DFT results

1. delafossite copper scandium oxide (space group R3̄m), P = 6 GPa: PBE cell volume per atom 12.7 Å³ per atom; vs experiment: CuScO2 (R-3m) at ambient pressure: volume = 12.75 Å³/atom (diffraction)
2. Au₃AsS₃ (space group R3c): PBEsol cell volume per atom 20.6 Å³ per atom
3. Ta3NbSe16I2 (space group F222): PBEsol cell volume per atom 25.8 Å³ per atom
4. Ge₃Si₂ (space group R3̄m), ε_biax = +1.2% in the (0001) plane: Tersoff (force field) cell volume per atom 21.9 Å³ per atom
5. Li₃Au (space group Fm3̄m): PBE cell volume per atom 15.8 Å³ per atom; vs experiment: volume = 15.64 Å³/atom (diffraction)
6. TiHfBa₂O₆ (space group Pmm2): r2SCAN cell volume per atom 13.8 Å³ per atom
7. AlGe2TaO6 (space group Fm-3m), at 5 GPa: LDA cell volume per atom 10.7 Å³ per atom
8. Hg₄TeSe₃ (space group P4̄3m), ε_biax = +2% in the (001) plane: Stillinger-Weber (force field) cell volume per atom 29.9 Å³ per atom